Calculations on Zr₈Tc [R-3, no. 148] with r2SCAN yield a cell volume per atom of 22.1 A^3/atom. Calculations on ordered CaHf₀.₂₅Ti₀.₇₅SiO₅ [P-1, no. 2] with PBE0 yield a cell volume per atom of 11.8 A^3/atom. Calculations on PbLa2Ti4O12 [I4/mmm] with HSE06 yield a cell volume per atom of 12.3 A^3/atom. With r2SCAN, we obtain for SrTi₃N₄ [R-3m, no. 166] a cell volume per atom of 10.9 A^3/atom. Calculations on Pt₂Ag₅H₄ [Cmmm, no. 65] with r2SCAN+D4 yield a cell volume per atom of 12.5 A^3/atom. Calculations on ScTiAl₆ [Fm-3m, no. 225] with r2SCAN yield a cell volume per atom of 16.2 A^3/atom. Calculations on Cu8GeTeS5 [Pmn21] with r2SCAN yield a cell volume per atom of 16.8 A^3/atom. With rev-vdW-DF2, we obtain for SbPo₂Te₂ [R-3m, no. 166] a cell volume per atom of 34.0 A^3/atom. With r2SCAN, we obtain for barium monoaluminate [P1, no. 1] a cell volume per atom of 14.7 A^3/atom. Experimentally, BaAl2O4 (P6322) has a volume of 14.88 Å³/atom (diffraction). Calculations on beta-yttrium pyrosilicate with r2SCAN yield a cell volume per atom of 13.0 A^3/atom. Measurements on it find a volume of 12.92 Å³/atom (280 K, diffraction). Calculations on CuBe4AlO6 [R-3m] with r2SCAN+U yield a cell volume per atom of 7.8 A^3/atom. Calculations on BaLa₂O₂F₄ [I4/mmm, no. 139] with r2SCAN yield a cell volume per atom of 17.2 A^3/atom. Calculations on AlSi₄C₄N [Pmc2₁, no. 26] with r2SCAN yield a cell volume per atom of 10.4 A^3/atom. Calculations on corundum-type gallium(III) oxide with r2SCAN yield a cell volume per atom of 9.6 A^3/atom. Experimentally, Ga2O3 (C2/m) has a volume of 10.44 Å³/atom (273 K, diffraction). Calculations on VSi₂O₂N₃ [Cmcm, no. 63] with r2SCAN yield a cell volume per atom of 9.2 A^3/atom. Calculations on Ca₃P₂F₄ [C222₁, no. 20] with r2SCAN yield a cell volume per atom of 16.8 A^3/atom. With r2SCAN+rVV10, we obtain for La₂BiO₂ [Cmce, no. 64] a cell volume per atom of 23.5 A^3/atom. Calculations on L12 Ag₃In with r2SCAN+rVV10 yield a cell volume per atom of 18.0 A^3/atom. In experiments on it, the volume is 17.79 Å³/atom (diffraction). With r2SCAN, we obtain for strontium orthosilicate [C2/c, no. 15] a cell volume per atom of 14.7 A^3/atom. Calculations on Cu4MgZnGe2O8 [P2/m] with PBEsol yield a cell volume per atom of 10.9 A^3/atom. With r2SCAN, we obtain for tetragonal pentavanadium trisilicide a cell volume per atom of 12.8 A^3/atom. Experimentally, V5Si3 (I4/mcm) has a volume of 13.21 Å³/atom (diffraction). Calculations on GeAs3 [R-3m] with r2SCAN yield a cell volume per atom of 22.0 A^3/atom. With r2SCAN, we obtain for YTc₂ [Pnnm, no. 58] (non-spin-polarized) a cell volume per atom of 18.5 A^3/atom. In the lab, YTc2 (P63/mmc) shows a volume of 18.43 Å³/atom (diffraction). With r2SCAN+rVV10, we obtain for In3Se [R-3m] a cell volume per atom of 26.1 A^3/atom. Calculations on Heusler Co2MnSi [Fm-3m] with r2SCAN yield a cell volume per atom of 10.9 A^3/atom. When it is measured, the volume is 11.09 Å³/atom (diffraction). Calculations on ordered CaHf₀.₅Zr₀.₅S₃ [P2₁/c, no. 14] with r2SCAN yield a cell volume per atom of 22.1 A^3/atom. With r2SCANh, we obtain for CdGa18P18S [P1] a cell volume per atom of 20.4 A^3/atom. With r2SCAN, we obtain for MgAgAs [F-43m] (no spin) a cell volume per atom of 20.7 A^3/atom. Experimentally, MgAgAs (F-43m) has a volume of 20.25 Å³/atom (diffraction). Calculations on Nb2Ru4CdSn [I41/amd] with r2SCAN+rVV10 yield a cell volume per atom of 15.7 A^3/atom. With PBEsol, we obtain for rock-salt zirconium monocarbide a cell volume per atom of 12.7 A^3/atom. As measured, ZrC (Fm-3m) has a volume of 12.98 Å³/atom (298 K, diffraction). With r2SCAN, we obtain for Sr5Pd4S [Immm] a cell volume per atom of 27.6 A^3/atom. With r2SCAN, we obtain for CsAuZn₂ [R3m, no. 160] a cell volume per atom of 29.4 A^3/atom.